Calculated properties

With DFT (r2SCAN), we obtain for lutetium digermanate (#12) a volume of 13.6 Å³/atom. As measured, Lu2Ge2O7 (P41212) has a volume of 12.43 Å³/atom (diffraction). Calculations on AgHg2InSe4 (#8) with r2SCAN+rVV10 yield a ΔE for the lowest-energy site swap of two unlike atoms of -0.07 eV. Calculations on ZrTc (Pm-3m) with DFT (r2SCAN) (remark: with most of the surface rearranged) yield an area-weighted mean surface energy from the Wulff construction of 2.32 J m-2, a fraction of the Wulff shape covered by the predominant {hkl} family of 74 %, an ECS flatness of 1, an elongation ratio of the Wulff shape of 1, a sphericity of the equilibrium crystal shape of 0.97 and an E_form (5 nm NP) of -0.084 eV per atom. Calculations on the (110) surface of BaAl4Sb2O12 (I4/m) with DFT (r2SCAN) yield a surface energy per unit area of 1.13 J m-2. With r2SCAN+rVV10, we obtain for the (100) surface of Ag2SnSe2S (Cmc21) an ionization potential (IP) of 5.57 eV. With G0W0 from r2SCAN, we obtain for BiCaO3 (#14) a bandgap calculated with G0W0 of 1.80 eV. Calculations on BeCdSi2As4 (I-4) with DFT (r2SCAN) yield a density of 4.64 g/cm^3, an E_hull (compound itself excluded from the hull) of 44 meV/atom and a cohesive energy per atom of 3.42 eV per atom. With DFT (r2SCAN), we obtain for wolframite-type magnesium molybdate an ε_elec from r2SCAN of 4.39.